Formula, Space group, Case, Method, Remark, Result, lab value
LaBi2FeO6, R3, "neutral Bi vacancy (3-fold site), 30-atom cell", WC, -, theoretical largest gap near EF 0.483 eV; theoretical energy gap between occupied and unoccupied states 0.000 eV, -
(001) cubic B12Sc surface, -, 7.4 Å slab, PBEsol, -, average nearest-neighbour interatomic distance 1.731 Å; extent of the slab's atomic coordinates along the surface normal 6.030 Å; shortest interatomic contact 1.631 Å, -
Mo3Ta2, #69, -, MACE-MPA-0 (machine-learned potential), without LO-TO splitting, highest Γ-point phonon frequency 237 cm⁻¹, -
ordered Hf0.8Zr0.2C, #166, -, WC, -, N(E) within ~0.4 eV of EF 0.155 states/eV per atom, -
stannite-type Cu2HgSiTe4, -, -, PBE, -, lattice constant a 6.223 Å; c-axis lattice parameter 11.94 Å, "a = 6.092, c = 11.831 Å (tetragonal)"
Sc8AlInN10, P-1, -, r²SCAN, doubtful: it includes the strain energy of another functional's geometry, mixing enthalpy with respect to C2/m Sc4InN5 and C2/m Sc4AlN5 7.265 meV per atom, -
HfN5TiZr3, #160, "neutral point defect V(N) (site 2 of 5), 40 atoms per supercell", PBEsol, -, N(E) within ~0.4 eV of EF 0.333 states/eV per atom, -
Na2CuF4, P21/c, -, mBJ, -, maximum local spin moment 0.863 Bohr magnetons, -
In2AlPAs2, Cm, "(010) surface, 8.4 Å film", PBE, -, ionization potential 5.2 eV, -
CaCu5-type Co5Y, -, -, PBEsol, -, lattice constant a 4.828 Å; c-axis lattice parameter 3.893 Å, "a = 4.941, c = 3.971 Å"
(11-20) L11 CoPt surface, -, 8.1 Å slab, MEAM (force field), -, specific surface energy 2.3 J/m^2, -
ordered GaTe0.125Se0.875, #156, "neutral point defect V(Ga) (site 2 of 8), 48 atoms per supercell", r2SCAN+D3(BJ), doubtful, M_tot per cell 0.371 Bohr magnetons; maximum local spin moment 0.023 Bohr magnetons, -
CdNiO2, #166, "neutral point defect O(i), 32 atoms per supercell", PBEsol, -, displacement d_max of the most displaced host atom 0.608 Å, -
(100) Al4CuIr surface, #97, 9.1 Å slab, PBE, -, E_vac − EF 4.2 eV, -
Al, R-3m, "(10-11) surface, 17.5 Å film", PET-OMat-S (machine-learned potential), -, specific surface energy 0.7 J/m^2, "Al (fcc, Fm-3m): mean surface energy = 1.14 J/m²"
MgHgZnTe3, Imm2, "(100) surface, 4.5 Å film", PBEsol, -, CBM depth below vacuum 3.6 eV, -
BiSbSeTe2, -, "point defect Mg(Bi) in a sheet, 1 out of 4", PBE+D3, doubtful, E_vac − EF 5.2 eV, -
(101) rutile GeO2 surface, #136, 4.8 Å slab, MACE-MPA-0 (machine-learned potential), -, specific surface energy 0.8 J/m^2, -
BiSb3Se3Te3, #8, -, r²SCAN, doubtful: the gap is so narrow that the bands may be inverted, hole effective mass (harmonic mean over directions) 0.088 mₑ, -
(110) GePdY surface, #216, 4.5 Å slab, PBE, -, specific surface energy 1.0 J/m^2, -
HgSe2Te2Zn3, #8, -, revPBE, -, electron effective mass m* 0.06 mₑ, -
ordered InSb0.75As0.25, #215, -, revPBE+D3(BJ), -, theoretical energy gap between occupied and unoccupied states 0.000 eV, -
LiNaO6Ta2, #146, -, SevenNet-0 (machine-learned potential), -, mean atomic volume 12 Å3/atom, -
zinc-blende GaSb, F-43m, "(110) surface, 6.6 Å film", PBE, -, ionization potential 4.6 eV, ionisation energy = 4.91 eV ((110) face)
GeSi4C, P3m1, "neutral F interstitial, 24-atom cell", PBEsol, -, N(E) within ~0.4 eV of EF 0.180 states/eV per atom, -
FeMnNi2, #119, -, LDA, -, N(E) within ~0.2 eV of EF 0.930 states/eV per atom; average Fermi velocity 2.490 10⁵ m/s; spin polarization near the Fermi level -26.26 %; maximum local spin moment 3.029 Bohr magnetons, -
HfSi4Ta, #51, -, LDA, -, lattice constant a 3.598 Å; unit cell dimension b 3.570 Å; c-axis lattice parameter 14.03 Å; ρ_calc 8.696 g/cm^3; average nearest-neighbour interatomic distance 2.521 Å; shortest interatomic contact 2.379 Å, -
ordered In0.5Ga0.5Se, -, "point defect Pb(In) in a sheet, 1 out of 9", r2SCAN+rVV10, doubtful: it includes the strain energy of another functional's geometry, substitutional energy 1.6 eV, -
HfSnO4, P21/c, "(010) surface, 7.2 Å film", PBE, -, ionization potential 7.5 eV, -
NbS8Sn2W, #8, -, PBE+D3(BJ), -, lattice constant a 12.25 Å; unit cell dimension b 6.830 Å; c-axis lattice parameter 6.243 Å; ρ_calc 5.218 g/cm^3; average nearest-neighbour interatomic distance 2.442 Å; β (conventional cell) 110.1 degrees, -
(001) FeSi-type CoSi surface, -, 4.4 Å slab, PET-OMAD-S+D3(BJ) (machine-learned potential), -, specific surface energy 3.1 J/m^2, -
(110) CuNiS2Se2 surface, #10, 5.8 Å slab, PBEsol, -, average nearest-neighbour interatomic distance 2.261 Å; extent of the slab's atomic coordinates along the surface normal 4.183 Å; shortest interatomic contact 2.119 Å, -